Calculated properties

Within DFT-HSE06, Ba3Nd2Y2O9 (R32, no. 155) (remark: 4f levels left out) is found to have a calculated VBM–CBM gap of 4.63 eV. Within DFT-HSE06, NaTl2TaTe4 (I-42m, no. 121) is found to have a calculated VBM–CBM gap of 1.61 eV. LiYAuTl (F-43m, no. 216) was studied in DFT-PBEsol, where its calculated VBM–CBM gap equals 0.06 eV. LuInS2 (R-3m, no. 166) was studied in DFT-HSE06, where its calculated VBM–CBM gap equals 1.25 eV. Within DFT-HSE06, CaPtP2 (Cmcm, no. 63) is found to have a calculated VBM–CBM gap of 0.00 eV. InBr (indium(I) bromide) (Cmcm, no. 63) was studied in DFT-HSE06, where its calculated VBM–CBM gap equals 1.48 eV. When it is measured, the band gap is 2.13 eV (single crystal, 2 K, wavelength-modulated absorption). SrSbF5 (Pbcm) was studied in DFT-HSE06, where its calculated VBM–CBM gap equals 6.17 eV. Within r²SCAN+rVV10, CaAuSb (P63mc, no. 186) is found to have a calculated VBM–CBM gap of 0.00 eV. Within DFT-HSE06, Cs2PdC2 (P-3m1) is found to have a calculated VBM–CBM gap of 2.59 eV. HfBr2F2 (I4/mmm, no. 139) was studied in DFT-HSE06, where its calculated VBM–CBM gap equals 3.81 eV. TiSiSe4 (C2/m, no. 12) (start: r²SCAN) was studied in GW (G0W0@r²SCAN), where its calculated VBM–CBM gap equals 1.35 eV. Within DFT-HSE06, Li3NbO4 (lithium orthoniobate) (Pmmn, no. 59) is found to have a calculated VBM–CBM gap of 5.03 eV. LiSbS2 (C2/c, no. 15) was studied in DD-r²SCANH with spin-orbit coupling, where its calculated VBM–CBM gap equals 1.00 eV. Within DFT-HSE06, LuAc2GaO6 (Fm-3m, no. 225) is found to have a calculated VBM–CBM gap of 4.72 eV. Li9Al4Sn5 (P-3m1, no. 164) was studied in DFT-r2SCAN, where its calculated VBM–CBM gap equals 0.00 eV. SrPd2H2 (P6/mmm, no. 191) was studied in DFT-r2SCAN, where its calculated VBM–CBM gap equals 0.00 eV. HfTiRu2 (Fm-3m) was studied in DFT-r2SCAN, where its calculated VBM–CBM gap equals 0.00 eV. Within DFT-HSE06, MgGa2Bi2Se (P63/mmc, no. 194) is found to have a calculated VBM–CBM gap of 0.00 eV. Within DFT-HSE06, Tl3V5O14 (P31m, no. 157) is found to have a calculated VBM–CBM gap of 2.92 eV. Within DFT-HSE06, RhPS (Pca21, no. 29) is found to have a calculated VBM–CBM gap of 2.20 eV. copper(I) bromide-IV was studied in r²SCAN+D4, where its calculated VBM–CBM gap equals 1.38 eV. Experimentally, CuBr (zinc blende, F-43m) has a band gap of 3.05 eV (298 K). Li2La2AsI5 (Cmmm) was studied in G0W0 with spin-orbit coupling, where its calculated VBM–CBM gap equals 0.64 eV. cubic barium stannate was studied in DFT-HSE06, where its calculated VBM–CBM gap equals 2.61 eV. When BaSnO3 (Pm-3m) is measured, the band gap is 3.17 eV (cubic perovskite, single crystal, 5 K, optical absorption). ordered Ba0.75Ca0.25TiO3 (I4mm, no. 107) was studied in DFT-HSE06, where its calculated VBM–CBM gap equals 3.48 eV.